Q: What does MACE-MPA-0 (machine-learned potential) give for MnFeCo3Pd3 (P4mm)?
A: The volume is 13 Å³/atom.

Task: estimate the DFT (r2SCAN) result for AlCuS₂ (No. 166).
Answer: volume 19 Å³/atom
Experiment gives AlCuS2 (I-42d) a volume of 18.57 Å³/atom (diffraction).

Task: estimate the DFT (r2SCAN) result for AgHgF5 (Immm).
Answer: volume 16 Å³/atom

Q: What does DFT (r2SCAN) give for rock-salt YSe (Fm-3m) (at 3 GPa)?
A: The volume is 23 Å³/atom.
Experiment gives YSe (Fm-3m) at ambient pressure a volume of 23.76 Å³/atom (diffraction).

Q: What does DFT (r2SCAN) give for Ni₂PdPt (No. 166) (spins ferromagnetic)?
A: The volume is 13 Å³/atom.

Q: What does revTPSS give for CuIrRuNb (No. 47) (+2.4% biaxial strain in the (001) plane)?
A: The volume is 14 Å³/atom.

Q: What does HSE06+D3(BJ) give for C₇H₃F₂P (No. 11) (remark: doubtful: the cell isn't fully relaxed)?
A: The volume is 13 Å³/atom.

Q: What does OFR2 give for Ag₄Co₂NbTa (No. 115)?
A: The volume is 15 Å³/atom.

Q: What does r2SCAN+D3(BJ) give for PNO2F6 (C2/m) (at 2 GPa)?
A: The volume is 11 Å³/atom.

Task: estimate the DFT-PBEsol result for Sn₂MoHfS₈ (No. 12) (-0.8% biaxial strain in the (001) plane).
Answer: volume 22 Å³/atom

Task: estimate the DFT (r2SCAN) result for Ga₂NiFe₄ (No. 166) (-1.5% biaxial strain in the (0001) plane).
Answer: volume 12 Å³/atom

Task: estimate the HSE12s+SOC result for W₂HfN (No. 129).
Answer: volume 14 Å³/atom

Task: estimate the r2SCAN+D3(BJ) result for In3Te4 (R-3m) (-1.6% uniaxial strain along [1-100]).
Answer: volume 31 Å³/atom

Task: estimate the hybrid DFT (HSE06) result for Pt₂PdTa₃ (No. 123).
Answer: volume 16 Å³/atom

Task: estimate the rev-vdW-DF2 result for PdSe₅SF₂ (No. 1).
Answer: volume 22 Å³/atom

Task: estimate the DFT-PBEsol result for Bi₂PbO₆ (No. 162) (at 7.5 GPa).
Answer: volume 15 Å³/atom

Task: estimate the WC result for MoCdF₆ (No. 148).
Answer: volume 14 Å³/atom

Q: What does DFT (r2SCAN) give for RbAuF6 (R-3m)?
A: The volume is 16 Å³/atom.

Q: What does MACE-MPA-0 (machine-learned potential) give for zincblende Si₀.₅Ge₀.₅ (-3.6% uniaxial strain along [001])?
A: The volume is 21 Å³/atom.

Q: What does rVV10 give for YBrClI (No. 2) (-0.5% uniaxial strain along [010])?
A: The volume is 31 Å³/atom.

Q: What does DFT-PBEsol give for ordered In₀.₅Al₀.₅N (No. 12)?
A: The volume is 11 Å³/atom.

Q: What does DFT-PBEsol give for Co₇K₄O₁₆ (No. 4)?
A: The volume is 12 Å³/atom.

Q: What does MACE-MPA-0 (machine-learned potential) give for NiTiGe (No. 129)?
A: The volume is 14 Å³/atom.

Q: What does SOGGA give for TiCoMnSi₂ (No. 119)?
A: The volume is 13 Å³/atom.

Q: What does SCAN+rVV10 give for Au₅Ca (No. 191)?
A: The volume is 20 Å³/atom.

Task: estimate the SevenNet-0 (machine-learned potential) result for Pd₃Co₇Fe₂ (No. 8) (remark: doubtful: it relaxed to a cell whose proportions differ from the given one's by over 8%).
Answer: volume 12 Å³/atom

Task: estimate the r2SCAN+D3(BJ) result for Pt₂S₂SeTe (No. 11) (at 0.5 GPa).
Answer: volume 21 Å³/atom

Task: estimate the DFT (r2SCAN) result for Pt₃SnTe₈ (No. 10) (-1.5% biaxial strain in the (010) plane).
Answer: volume 27 Å³/atom

Q: What does MACE-MPA-0 (machine-learned potential) give for CoSbTe (Pmn21)?
A: The volume is 21 Å³/atom.

Task: estimate the DFT (r2SCAN) result for CrMnP₂ (No. 194) (remark: doubtful).
Answer: volume 13 Å³/atom

Q: What does hybrid DFT (HSE06) give for Ga₄SrGe₃ (No. 123)?
A: The volume is 22 Å³/atom.

Task: estimate the DFT (r2SCAN) result for Ba2Zn2Se3S (C2/m).
Answer: volume 35 Å³/atom